Computed values

We ran HSE06 on Zr3Pt2NiGe3 (P3m1) (-1% biaxial strain in the (11-20) plane) and found that its theoretical lowest direct band-gap energy E_dir is 1.789 eV, its directional harmonic mean hole mass ⟨1/mh*⟩⁻¹ is 0.429 m_0, its ΔE vs. the undeformed cell is 3.373 meV atom⁻¹ and its mean in-plane stress (negative in compression) is -2.965 GPa.

We ran LDA on RbTlZn2P2 (P-3m1) and found that its theoretical lowest direct band-gap energy E_dir is 0.949 eV.

We ran r2SCAN on CaC4O4 (I41/amd) (-1.6% uniaxial strain along [100]) and found that its theoretical lowest direct band-gap energy E_dir is 4.242 eV.

We ran HSE06 on Lu2S3 (Pnma, no. 62) and found that its theoretical lowest direct band-gap energy E_dir is 1.532 eV.

When Ba4Al6O12Te (I-43m) (on the lattice of Sr4Al6O12Te) is calculated with PBEsol0, the theoretical lowest direct band-gap energy E_dir is 4.543 eV.

We ran MN12-SX on LiTaTe2 (P63/mmc) and found that its theoretical lowest direct band-gap energy E_dir is 1.309 eV.

We ran MS-B86bl on MgCaSTe (Amm2) (on the lattice of MgCdSTe) and found that its theoretical lowest direct band-gap energy E_dir is 1.650 eV.

We ran HSE06@PBE on Ga2AlPAs2 (Imm2, no. 44) (ε_biax = -1% in the (010) plane) and found that its theoretical lowest direct band-gap energy E_dir is 1.982 eV.

We ran rMGGAC on ZnHgSSe (P3m1) and found that its theoretical lowest direct band-gap energy E_dir is 1.435 eV.

When Ba2PbO2S2 (P21/m) (on the lattice of Ba2GeO2S2) is calculated with vdW-DF-C09, the theoretical lowest direct band-gap energy E_dir is 1.069 eV.

We ran HSE06+D3 on SnSe2 (R-3m, no. 166) (at the lattice parameters of ZrSe2) and found that its theoretical lowest direct band-gap energy E_dir is 1.458 eV, its isotropic shear modulus μ (Hill approximation) is 15.07 GPa, its Young's modulus (Voigt–Reuss–Hill average) is 38.20 GPa, its C11 is 114.2 GPa, its C12 is 29.01 GPa and its C13 is 7.43 GPa. When SnSe2 (phase not stated) is measured, the smallest direct gap is 1.97 eV (single crystal, 77 K, allowed direct transitions, n-type, optical absorption).

We ran GLLB-SC on BaZrO3 (P2_1/m, no. 11) and found that its theoretical lowest direct band-gap energy E_dir is 7.702 eV. In experiments on BaZrO3 (cubic perovskite, Pm-3m), the smallest direct gap is 4.86 eV (UV-visible transmittance).

When AlAsSiS (P3m1, no. 156) (ε_biax = +1% in the (0001) plane) is calculated with HSE06+D3, the theoretical lowest direct band-gap energy E_dir is 2.610 eV, the directional harmonic mean hole mass ⟨1/mh*⟩⁻¹ is 0.521 m_0, the median optical transition energy E_med is 5.815 eV, the ΔE vs. the undeformed cell is 2.212 meV atom⁻¹ and the mean in-plane stress (negative in compression) is 1.519 GPa.

We ran HSE06 on Ga7P5As2 (I-4m2, no. 119) (at the lattice parameters of In7P5As2) and found that its theoretical lowest direct band-gap energy E_dir is 0.335 eV.

We ran r2SCAN on CO2 (C2/m, no. 12) and found that its theoretical lowest direct band-gap energy E_dir is 7.031 eV.

We ran AK13 on AgFeS2 (I-4, no. 82) and found that its theoretical lowest direct band-gap energy E_dir is 1.117 eV.

When beta-Zn2P2O7 (C2/m, no. 12) is calculated with LC-ωPBE, the theoretical lowest direct band-gap energy E_dir is 12.30 eV and the median optical transition energy E_med is 20.41 eV.

We ran HSE06 on HfPt2SSe5 (P3m1, no. 156) and found that its theoretical lowest direct band-gap energy E_dir is 1.413 eV.

We ran r2SCAN on RhAsS (Pmn21) and found that its theoretical lowest direct band-gap energy E_dir is 1.230 eV.

We ran PBEsol on ScSbY2O6 (R3, no. 146) and found that its theoretical lowest direct band-gap energy E_dir is 2.696 eV.

When Mg2InSbO6 (R3, no. 146) (-1% uniaxial strain parallel to [0001]) is calculated with HSE06, the theoretical lowest direct band-gap energy E_dir is 4.266 eV, the median optical transition energy E_med is 11.43 eV, the ΔE vs. the undeformed cell is 0.870 meV atom⁻¹ and the uniaxial stress (+ tensile, − compressive) is -2.286 GPa.

We ran HSE06 on Cd2Hg3S2Se3 (Cm, no. 8) (ε_biax = -3.6% in the (100) plane) and found that its theoretical lowest direct band-gap energy E_dir is 0.573 eV.

We ran HSE06 on BeHg3Se2Te2 (Pmm2) and found that its theoretical lowest direct band-gap energy E_dir is 0.261 eV.

When Ag2SnCl6 (R-3, no. 148) (ε_biax = -2% in the (0001) plane) is calculated with rSCAN, the theoretical lowest direct band-gap energy E_dir is 2.262 eV.

When Xe (Im-3m) is calculated with HSE06+D3, the theoretical lowest direct band-gap energy E_dir is 7.379 eV. In experiments on Xe (solid, Fm-3m), the band gap is 9.33 eV.

When Lu2ScAlO6 (C2/m, no. 12) (+1.5% uniaxial strain parallel to [010]) is calculated with r2SCAN+D3(BJ)-ATM, the theoretical lowest direct band-gap energy E_dir is 4.540 eV.

We ran PBEsol+D3(BJ) on Cd3S2Te (Cm, no. 8) and found that its theoretical lowest direct band-gap energy E_dir is 0.491 eV.

When rock-salt SnTe (-0.8% uniaxial strain parallel to [001]) is calculated with rVV10 (remark: doubtful: the gap is so narrow that the bands may be crossed or inverted), the theoretical lowest direct band-gap energy E_dir is 0.035 eV. In experiments on unstrained SnTe (rock-salt, Fm-3m), the band gap is 0.3 eV (0 K, direct).

We ran HISS+SOC on In2Al3AsSb4 (R3m, no. 160) and found that its theoretical lowest direct band-gap energy E_dir is 0.503 eV.

We ran HSE06+D3(BJ) on SrBi4O6Br2 (I4/mmm, no. 139) (remark: doubtful) and found that its theoretical lowest direct band-gap energy E_dir is 1.022 eV.

We ran GW (G0W0 from r2SCAN) on Mg5BeSSe5 (R3, no. 146) and found that its theoretical lowest direct band-gap energy E_dir is 4.674 eV.

We ran M11 on Mg2Zn4Se5Te (Cm, no. 8) (ε_biax = +1% in the (100) plane) and found that its theoretical lowest direct band-gap energy E_dir is 6.962 eV.